The (110) facet of monoclinic ordered CuInSe1.5S0.5 (C2, monoclinic) was studied in r²SCAN, where its surface energy γ equals 0.44 J m-2. Within r2SCAN+rVV10, SrLaSe2 (P4/mmm) is found to have a ρ of 5.51 g cm⁻³, a decomposition energy ΔEd (compound minus competing phases) of 38 meV/atom, a crystal binding energy relative to isolated atoms of 5.17 eV per atom and a DOS(EF) of 0.36 per eV per atom. monoclinic Li2C2O4 (P21/c, monoclinic) was studied in HSE06, where its calculated band-gap energy equals 5.10 eV. Within r2SCAN+rVV10, monoclinic PbSi2O6 (C2/c, monoclinic) is found to have a ρ of 5.26 g cm⁻³, a decomposition energy ΔEd (compound minus competing phases) of 65 meV/atom and a crystal binding energy relative to isolated atoms of 5.63 eV per atom. Within r2SCAN+rVV10, the (11-1) facet of monoclinic InGeTe2 (P21/c, monoclinic) (remark: perhaps lowered by a distortion) is found to have a surface energy γ of 0.28 J m-2. Within r²SCAN, La2YTa3O12 (C2/c) is found to have a mean atomic volume of 13.3 A^3/atom. The (01-12) facet of rhombohedral Si5C6 (R-3c, rhombohedral) was studied in r²SCAN (remark: may be polar), where its surface energy γ equals 2.70 J m-2. monoclinic BaTeF6 (P21/c, monoclinic) was studied in r2SCAN+rVV10, where its mean atomic volume equals 15.3 A^3/atom. When BaTeF6 (Fdd2) is measured, the volume is 16.11 Å³/atom (diffraction). T2-W5SiB2 was studied in r²SCAN, where its mean atomic volume equals 12.6 A^3/atom. monoclinic K3CuIn4Se8 (P21, monoclinic) was studied in r2SCAN+rVV10, where its net magnetization equals 0.00 μB/atom. monoclinic VMn5Al2Si10 (P2, monoclinic) was studied in r²SCAN, where its net magnetization equals 0.00 μB/atom. Within r2SCAN+U, Ag2Ni3Mn3FePd(PO4)6 (C2) is found to have a net magnetization of 0.00 μB/atom. Within r2SCAN+rVV10, tetragonal Zn2AuInTe4 (I-42m, tetragonal) is found to have a net magnetization of 0.00 μB/atom. cubic MgHf3N4 (Pm-3m, cubic) was studied in r²SCAN, where its electrical resistivity of a square nanowire 8 nm wide at 300 K (r2SCAN) equals 24.6 μΩ·cm. CuPd3O4 (Pnnm) was studied in r2SCAN+rVV10, where its ΔEf equals -0.68 eV per atom. LuHf2B2N2 (R-3m) was studied in optB86b-vdW, where its ρ equals 12.24 g cm⁻³, its decomposition energy ΔEd (compound minus competing phases) equals 36 meV/atom and its DOS(EF) equals 0.14 per eV per atom. rhombohedral SiSF8 (R3, rhombohedral) was studied in r2SCAN+rVV10, where its calculated band-gap energy equals 5.53 eV. Te3Se4 (C2/c) was studied in r2SCAN+rVV10, where its ΔEf equals 0.06 eV per atom. orthorhombic Cu2SiTe2Se (Cmc21, orthorhombic) was studied in r²SCAN, where its mean atomic volume equals 24.1 A^3/atom. trigonal Al2Ti3Si2O13 (P312, trigonal) was studied in r²SCAN, where its ρ equals 3.53 g cm⁻³, its decomposition energy ΔEd (compound minus competing phases) equals 72 meV/atom and its crystal binding energy relative to isolated atoms equals 6.54 eV per atom. MoTe2 (R-3m) was studied in r2SCAN+rVV10, where its ρ equals 7.48 g cm⁻³, its decomposition energy ΔEd (compound minus competing phases) equals 6 meV/atom and its crystal binding energy relative to isolated atoms equals 3.97 eV per atom. Experimentally, MoTe2 (P63/mmc) has a cohesive energy of 4.05 eV per atom (heats of formation). Experimentally, MoTe2 (hexagonal, P63/mmc) has a density of 7.7 g/cm³ (298 K). Within r²SCAN, cubic PtAlSi (F-43m, cubic) is found to have a bulk modulus B0 of 166 GPa. Within r²SCAN, Er2HfS5 (C2/m) is found to have a mean atomic volume of 25.1 A^3/atom. orthorhombic MgMnV(BO3)2 (Pnn2, orthorhombic) (temperature: 300) was studied in Boltzmann equation in r2SCAN (remark: without scattering by spins), where its average lattice thermal conductivity at 300 K from the Boltzmann transport equation with r2SCAN equals 8.25 W m⁻¹ K⁻¹, its r2SCAN phonon thermal conductivity κph in the direction of poorest heat conduction at 300 K equals 7.70 W m⁻¹ K⁻¹ and its highest-to-lowest directional ratio of lattice thermal conductivity κl at 300 K obtained by solving the BTE with r2SCAN force constants equals 1.17.